At the PBEsol level, Hg3Zn2SeTe4 (R3m) (-0.5% biaxial strain in the (0001) plane) shows an atomic volume of 30.5 Å3/atom.
According to GFN1-xTB (tight binding), monoclinic GaAl3PAs3 (Pm, no. 6) has an atomic volume of 22.0 Å3/atom.
At the PBEsol level, tetragonal AgPbAs (P42/mmc, no. 131) (at 6 GPa) shows an atomic volume of 24.5 Å3/atom.
According to PET-OMAD-S (machine-learned potential), monoclinic Mo2Re2ZnAl (Cm, no. 8) (+2.4% biaxial strain in the (100) plane) has an atomic volume of 14.7 Å3/atom.
According to PBE, 3C-Ag has an atomic volume of 17.8 Å3/atom. In the lab, it shows a volume of 17.06 Å³/atom (diffraction).
At the PET-OMat-S (machine-learned potential) level, C14 TiCr2 (P63/mmc, no. 194) shows an atomic volume of 13.4 Å3/atom. In experiments on it, the volume is 14.05 Å³/atom (diffraction).
According to rev-vdW-DF2, trigonal Mo2Ta2TiSe10 (P3m1, no. 156) has an atomic volume of 21.0 Å3/atom.
According to PET-MAD-S 1.6 (machine-learned potential), HfTiN2 (R3m) has an atomic volume of 13.3 Å3/atom.
According to PET-MAD-S 1.6 (machine-learned potential), orthorhombic ordered Mg0.5Zn0.5O (Pmn21, no. 31) (-0.8% biaxial strain in the (001) plane) has an atomic volume of 11.7 Å3/atom.
According to PBE, orthorhombic Cd2HgTe3 (Imm2, no. 44) has an atomic volume of 36.5 Å3/atom.
At the GFN1-xTB (tight binding) level, HfW3Se8 (P1) shows an atomic volume of 20.3 Å3/atom.
At the PET-OMat-S (machine-learned potential) level, Fe5Co6Pt2Ni (P4mm) shows an atomic volume of 12.0 Å3/atom.
According to PBEsol, ZrSe2 (Fm-3m) has an atomic volume of 22.9 Å3/atom.
According to PBEsol, monoclinic TaMnGe4 (C2/m, no. 12) (+1.2% uniaxial strain along [010]) has an atomic volume of 14.8 Å3/atom.
At the PBEsol level, trigonal CuInO2 (P3m1, no. 156) shows an atomic volume of 13.6 Å3/atom. Experimentally, CuInO2 (R-3m) has a volume of 13.60 Å³/atom (diffraction).
According to SevenNet-0 (machine-learned potential), trigonal NiZnInP (P3m1, no. 156) has an atomic volume of 17.9 Å3/atom.
According to r2SCAN, rhombohedral Zr2Rh4AlSb (R-3m, no. 166) (-2% biaxial strain in the (0001) plane) has an atomic volume of 16.3 Å3/atom.
At the PET-MAD-S 1.6 (machine-learned potential) level, HfZrC2 (R-3m) shows an atomic volume of 12.8 Å3/atom.
At the PBE level, hexagonal ZrAs (P63/mmc, no. 194) (started as wurtzite) shows an atomic volume of 25.0 Å3/atom.
According to PBEsol, orthorhombic MnFePd3Ni3 (Pmmm, no. 47) (+1.6% uniaxial strain along [010]) has an atomic volume of 12.6 Å3/atom.
According to EAM (force field), Ta2W2Mo (Fmm2) (-2.4% uniaxial strain along [001]) has an atomic volume of 16.4 Å3/atom.
According to PBE, monoclinic Ba2LaNbO6 (C2/m, no. 12) (-2% biaxial strain in the (001) plane) has an atomic volume of 16.2 Å3/atom. When unstrained Ba2LaNbO6 (C2/m) is measured, the volume is 16.10 Å³/atom (diffraction).
At the r2SCAN level, NbSb2 (C2/m) (-2.4% biaxial strain in the (010) plane) shows an atomic volume of 22.2 Å3/atom. In the lab, unstrained NbSb2 (C2/m) shows a volume of 22.35 Å³/atom (diffraction).
At the MACE-MPA-0 (machine-learned potential) level, orthorhombic Ta2CrSi6 (C222, no. 21) shows an atomic volume of 13.8 Å3/atom.
According to PET-OMat-S (machine-learned potential), trigonal Al4GaP7N12 (P3m1, no. 156) has an atomic volume of 11.3 Å3/atom.
At the PBE level, tetragonal Sr3Ru2O7 (I4/mmm, no. 139) shows an atomic volume of 13.4 Å3/atom. Experiment gives it a volume of 12.96 Å³/atom (diffraction).
At the PBE level, tetragonal V6Cu2CO (P4/mmm, no. 123) (-1.5% biaxial strain in the (001) plane) shows an atomic volume of 11.8 Å3/atom.
According to rigid-ion Morse (force field), tetragonal Ba3Fe2O6 (I4/mmm, no. 139) has an atomic volume of 15.6 Å3/atom.
At the PBEsol level, tetragonal Zr2CuZnSi4 (P-4m2, no. 115) shows an atomic volume of 15.3 Å3/atom.
According to MACE-MPA-0 (machine-learned potential), tetragonal ordered Sn0.5Si0.5O2 (P-421m, no. 113) has an atomic volume of 10.2 Å3/atom.
According to AM05, rhombohedral Y2Sc2InN5 (R3m, no. 160) has an atomic volume of 12.8 Å3/atom.
At the PBE level, cubic ordered Ga0.25In0.75N (P-43m, no. 215) shows an atomic volume of 14.9 Å3/atom.